At the HSE06@PBE level, BaCdSbF in P4/nmm shows a calculated Eg^dir of 0.858 eV.
According to PBEsol+D3, a two-dimensional (2D) nanosheet of monoclinic Bi3SbTe6 in #8 (2 layers thick) has an ionisation energy of 4.75 eV.
According to HSE06@PBE, a two-dimensional (2D) nanosheet of rhombohedral Bi2S3 in #166 (3 layers thick) has an electron affinity χ of 5.14 eV.
According to EAM (force field), Co3AlFe2 in P-3m1 has a compression modulus of 163 GPa.
According to r2SCAN+rVV10, O substituting for C in MgZrInC in P-6m2 (1 in 8) has a N(E) within ~0.4 eV of EF of 0.266 states/eV per atom.
At the GGA-PBEsol level, a neutral niobium-on-yttrium antisite defect in hexagonal NbSe4Y in #187 (24-atom supercell) (remark: doubtful) shows a N(E) within ~0.4 eV of EF of 0.689 states/eV per atom.
At the r²SCAN level, a substitutional zinc impurity at the tin site in tetragonal AgCuSn in #139 (25% Zn substitution) shows a unit-cell parameter a of 4.115 angstrom, an average of the 9 shortest interatomic distances from the doping site of 2.758 angstrom and a relative change in volume per atom of -4.106 %.
At the LAK level, a monoclinic MgO6V2(010) slab in #12 (film 3.5 angstroms in thickness) shows an ionisation energy of 7.77 eV.
According to HSE06@PBE, a monoclinic HfO4Sn(010) slab in #11 (film 3.5 angstroms in thickness) has an electron affinity χ of 4.49 eV.
At the GGA-PBEsol level, MAX-phase CGaTi2 shows a N(E) within ~0.4 eV of EF of 0.382 states/eV per atom.
According to rigid-ion Morse (force field), orthorhombic NiO2Sr in #63 (remark: doubtful: it relaxed to a cell whose proportions differ from the given one's by over 8%) has a V/N of 14.7 Å3/atom. In experiments on it, the volume is 14.34 Å³/atom (diffraction).
According to PBE+D3(BJ), a two-dimensional (2D) nanosheet of monoclinic Cl6Mg2Zn in #12 (layer number N = 1) has an ionisation energy of 7.91 eV.
At the GGA-PBEsol level, the (100) surface of TiVO4 in P-421m (6.8 Å film) shows an avg. NN distance rNN of 1.819 angstrom, a z_max − z_min of the slab's atomic positions of 6.453 angstrom and a minimum nearest-neighbour distance of 1.740 angstrom.
According to r2SCAN+D3(BJ), LiCuClBr in P3m1 has a calculated Eg^dir of 1.767 eV.
At the PBEsol+D3 level, a two-dimensional (2D) nanosheet of monoclinic As2Te3 in #12 (layer number N = 1) shows an electron affinity χ of 4.09 eV.
According to PBE+D3(BJ), a two-dimensional (2D) nanosheet of monoclinic ordered WS1.5Se0.5 in #8 (5 layers thick) (remark: doubtful) has a workfunction of 5.48 eV.
At the revPBE level, the (10-10) surface of Mg6SeTe5 in P-3m1 (10.7 Å film) shows an ionisation energy of 4.58 eV.
According to r²SCAN, a substitutional lead impurity at the indium site (next to 4 As) in orthorhombic AlAs2In2Sb in #44 (1/10 substitution) (remark: doubtful: it includes the strain energy of another functional's geometry) has a ΔE_sub of 1.28 eV.
At the MS2 level, a neutral tungsten monovacancy in trigonal CTaW in #156 (27-atom supercell) shows a N(E) within ~0.4 eV of EF of 0.351 states/eV per atom.
According to GGA-PBEsol, a two-dimensional (2D) nanosheet of Al3GaSSeTe2 has an electron affinity χ of 3.88 eV.
According to r2SCAN+D4, a (100)-oriented surface of thorite (O4SiTh) (film 10.7 angstroms in thickness) has an ionisation energy of 7.13 eV.
At the SCAN level, trigonal Na2O3Te in #147 shows a V/N of 14.8 Å3/atom. In experiments on Na2O3Te (P21/c), the volume is 14.67 Å³/atom (diffraction).
According to HSE, a rhombohedral CdHgS5Zn3(11-20) slab in #160 (film 3.9 angstroms in thickness) has an ionisation energy of 6.61 eV.
At the GGA-PBEsol level, a substitutional tin impurity at the bismuth site in hexagonal Bi3Th5 in #193 (16.7% Sn substitution) shows a N(E) within ~0.4 eV of EF of 1.179 states/eV per atom.
According to GGA-PBEsol, a neutral Cs vacancy in CsCd4As3 in R-3m (32-atom cell) has a N(E) within ~0.4 eV of EF of 0.244 states/eV per atom.
At the GGA-PBEsol level, a substitutional magnesium impurity at the iron site in rhombohedral AlFeLa2O6 in #148 (1/4 substitution) shows a ΔE_sub of -3.58 eV.
According to r2SCAN+D3(BJ), a two-dimensional (2D) nanosheet of monoclinic GeSSe5Sn2 in #8 (layer number N = 1) has an avg. NN distance rNN of 2.584 angstrom, a distance between the outermost atomic planes of 3.225 angstrom, a unit-cell parameter a of 3.730 angstrom and a cell parameter along the b axis of 19.28 angstrom.
At the PET-OMat-S+D3(BJ) (machine-learned potential) level, trigonal B3GaIn2N3P3 in #157 shows a compression modulus of 140 GPa.
According to GGA-PBEsol, a thin (100)-oriented layer of InSb (around 8 angstroms thick, outermost antimony swapped out for arsenic) has a workfunction of 4.34 eV.
According to HSE, KRbMn2F6 in Fm-3m (remark: not the ground state) has a calculated bandgap of 4.05 eV.
According to GGA-PBEsol, monoclinic Ni3Sn4 in #12 has a V/N of 17.5 Å3/atom. Measurements on it find a volume of 17.86 Å³/atom (diffraction).
At the GGA-PBE level, a neutral Lu vacancy in CsLuS2 in P63/mmc (32-atom cell) (remark: doubtful) shows a total magnetization of the cell of 2.987 Bohr magnetons and a largest local spin magnetic moment μ_spin of 0.350 Bohr magnetons.